crystal & space group & method & remark & volume [Å³ per atom] & measured \\
\hline
ZrTiSi4 & Pm & MACE-MPA-0 (machine-learned potential) & - & 15.5 & - \\
SeS & C2 & DFT-LDA & - & 21.5 & - \\
Cs2PbGeCl6 & Fm-3m & SevenNet-0+D3(BJ) (machine-learned potential) & - & 32.9 & - \\
Mg2PbP2 & P-4m2 & BLYP & - & 23.8 & - \\
zinc-blende BeSe & F-43m & GFN1-xTB (tight binding) & - & 17.0 & - \\
As2S2Te & I4_1md & PBEsol+D3 & doubtful: it relaxed to a cell whose proportions differ from the given one's by over 8% & 23.3 & - \\
IrO2 & P4_2/mnm & MACE-MPA-0 (machine-learned potential) & - & 11.1 & volume = 10.68 Å³/atom (diffraction) \\
wurtzite ZnO & P63mc & DFT (PBE) & - & 12.4 & volume = 11.90 Å³/atom (298 K, diffraction) \\
AlBAs2 & R3m & DFT (PBE) & - & 18.6 & - \\
CoNiSi2 & Pmm2 & PET-OMat-S (machine-learned potential) & - & 11.4 & - \\
In4GaPAs4 & Imm2 & DFT (PBEsol) & - & 26.5 & - \\
Al3GaP4 & P-43m & DFT (PBEsol) & - & 20.4 & - \\